r2SCAN+rVV10 run on zinc blende Ga0.75Sc0.25N doped with 12.5% La on the cation sites, stress-free, one quasi-random Ga30Sc12La6N48 cell (remark: not checked against measurements) finished: a-axis lattice parameter = 4.708 Å
PBEsol run on rutile-type TiO2–HfO2 superlattice with (100) interfaces, 2 and 1 cation planes in turn, stress-free, space group Pnn2, the ideal rutile cell's axes (remark: not checked against measurements; the rutile cell can't hold a distortion that may lower it) finished: cell length a = 4.666 Å, cell parameter along the b axis = 4.664 Å, c-axis lattice constant = 3.070 Å, V/f.u. = 33.40 Å³
r2SCAN+rVV10 run on Al,Gd-codoped polar orthorhombic (Pca2_1) ZrO2 with Al on 3.12% and Gd on 3.12% of the cation sites and compensating vacancies on 1.56% of the O sites, stress-free, one quasi-random Zr30AlGdO63 cell (remark: not checked against measurements) finished: a-axis lattice parameter = 5.278 Å, unit-cell edge b = 5.072 Å, c-axis lattice parameter = 5.103 Å
r2SCAN run on BaPtGe3 (I4mm) finished: a-axis length = 4.593 Å, c-axis lattice parameter = 10.269 Å; vs experiment: a = 4.564, c = 10.234 Å (293 K, diffraction)